Computed values

PBEsol run on ScLa3O6 (space group Cm) finished: calculated smallest direct gap = 3.628 eV
vdW-DF-cx run on Ga2AlN3 (space group Cc), -3% biaxial strain in the (001) plane finished: me* = 0.22 m_0
r²SCAN run on SrGaGeH (space group P3m1), -2% biaxial strain in the (10-10) plane finished: cell volume per atom = 19 Å³ per atom
optB88-vdW run on Ni6PtCo3Fe2 (space group Pm), (010) plane strained biaxially by +2%, remaining dimensions unchanged finished: DOS within ~0.4 eV of EF = 1.085 states/eV per atom, spin polarization near the Fermi level = -55.24 %, maximum local spin moment = 2.830 μB
PW91 run on WC-type vanadium nitride (space group P-6m2) finished: Fermi-surface average of vF = 2.435 10⁵ m/s
r²SCAN run on Ge2Sb2S2Te3 (space group Cm) finished: me* = 0.13 m_0
PBE run on LiVS2 (space group P-3m1) (remark: not the ground state) finished: cell volume per atom = 16 Å³ per atom [measured: volume = 15.19 Å³/atom (diffraction)]
LDA (VWN) run on HgCl (space group I4/mmm), +2% biaxial strain in the (100) plane (remark: doubtful) finished: harmonic average of the effective mass of holes over crystal directions = 0.873 m_0
Tersoff (force field) run on ordered Ge0.9375Si0.0625 (space group Pm), [010] axis strained uniaxially by -1.5% finished: E_strained − E_unstrained = 2.226 meV/atom, stress along the uniaxial loading direction (positive for tension) = -2.132 GPa
vdW-DF-cx run on VTiCl6 (space group P-31m), [0001] axis strained uniaxially by -1.6% finished: DOS within ~0.2 eV of EF = 0.686 states/eV per atom, spin polarization near the Fermi level = 76.70 %, maximum local spin moment = 1.764 μB
MACE-MPA-0 (machine-learned potential) run on InGaAlSb3 (space group P3m1), +3.6% uniaxial strain along [11-20] (remark: without LO-TO splitting) finished: highest optical phonon frequency at Γ = 283 cm-1
AM05 run on PbBr2 (space group P42/mnm) finished: calculated smallest direct gap = 2.736 eV [measured: PbBr2 (Pnma): optical gap = 3.97 eV (8 K, polarized reflectance)]
PBEsol run on hcp Re (space group P63/mmc) finished: cell volume per atom = 15 Å³ per atom [measured: volume = 14.71 Å³/atom (diffraction)]
EAM (force field) run on AlMg (space group R-3m) finished: cell volume per atom = 19 Å³ per atom
PBEsol run on NiPt2CoSi4 (space group Pm), [001] axis strained uniaxially by -2% finished: a-axis lattice constant = 5.332 Å, lattice parameter b = 3.433 Å, lattice constant c = 5.722 Å, ρ = 9.831 g cm⁻³, mean distance to the closest neighbouring atom = 2.298 Å, shortest Co nearest-neighbour distance = 2.254 Å
PBEsol run on Li2NF (space group P-6m2), at a pressure of 10 GPa finished: cell volume per atom = 8 Å³ per atom